First-principles data

With GGA-PBEsol, we obtain for InScS3 (space group P63/mmc) (remark: without LO-TO splitting) an ω_max(Γ) of 412 cm⁻¹.
With EAM (force field), we obtain for TiTaMo4 (space group Amm2) (remark: without LO-TO splitting) an ω_max(Γ) of 293 cm⁻¹.
Calculations on niobium monophosphide (space group I41md) with GGA-PBE (remark: without LO-TO splitting) yield an ω_max(Γ) of 381 cm⁻¹. Experimentally, it has a highest zone-centre phonon of 389.2 cm⁻¹ (non-centrosymmetric body-centred tetragonal (NbAs type), single crystal, 300 K, polarized micro-Raman).
Calculations on GePb3 (space group P2/m) with DFT-LDA (remark: without LO-TO splitting) yield an ω_max(Γ) of 162 cm⁻¹.
Calculations on ZrWTi2N4 (space group P-3m1) with PET-OMat-S (machine-learned potential) (remark: without LO-TO splitting) yield an ω_max(Γ) of 569 cm⁻¹.
Calculations on chalcopyrite zinc silicon diarsenide (space group I-42d) with DFT-LDA (remark: without LO-TO splitting) yield an ω_max(Γ) of 398 cm⁻¹.
With CHGNet 0.3.0 (machine-learned potential), we obtain for InGaTe2 (space group I4/mcm) (ε_biax = +2.4% in the (001) plane) (remark: without LO-TO splitting) an ω_max(Γ) of 158 cm⁻¹.
With GGA-PBEsol, we obtain for Ag2InScO4 (space group P-3m1) (remark: without LO-TO splitting) an ω_max(Γ) of 659 cm⁻¹.